DFT results

compound; space group; system; functional; result; expt.
Ba₂ZrTiO₆; Pmm2, #25; -; GLLB-SC; calculated VBM–CBM gap 4.5 eV; Ba2ZrTiO6 (alloy, Pm-3m): band gap 3.3 eV (diffuse reflectance)
laffittite (AgHgAsS₃); -; -; mBJ; conduction-band effective mass 0.57 m_0; -
In₄Ga₃AlN₈; P4̄, #81; (001) plane strained biaxially by +2%; PBEsol; average volume per atom 13 A^3/atom; -
Cu₂In₂SnSb; P4̄m2, #115; -; PBEsol; "a-axis length 4.500 Å; c-axis lattice parameter 6.314 Å; ρ 7.755 g cm⁻³; average nearest-neighbor distance ⟨dNN⟩ 2.747 Å; smallest first-neighbour distance of indium 2.753 Å; maximum first-shell In–neighbour separation r_max 2.753 Å"; -
CoNiCuAl₃; Amm2, #38; -; PBEsol; electronic density of states near the Fermi level (within about 0.2 eV) 0.441 states/eV per atom; -
omega-Zr; P6/mmm; -; r2SCAN; "electronic density of states near the Fermi level (within about 0.2 eV) 0.892 states/eV per atom; average band velocity magnitude at EF 3.439 10⁵ m/s; Voigt–Reuss–Hill shear modulus 51.23 GPa; aggregate Young's modulus Y (VRH) 130.8 GPa; C11 171.5 GPa; C12 70.66 GPa"; shear modulus 45.1 GPa (ultrasonic interferometry at 6.9-10.9 GPa), Young's modulus 118.3 GPa (ultrasonic velocities)
Ta₂NbVSi₂; P3m1, #156; -; PBE; "ρ 9.188 g cm⁻³; average nearest-neighbor distance ⟨dNN⟩ 2.528 Å; a-axis length 3.291 Å; c-axis lattice parameter 21.65 Å; average distance from the Si site to its 6 nearest neighbors 2.541 Å"; -
raspite (PbWO4); P21/c; +1% uniaxial strain along [100]; PET-OMat-S (machine-learned potential); "E_strained − E_unstrained 0.273 meV atom⁻¹; uniaxial stress σ (positive in tension) 0.482 GPa"; -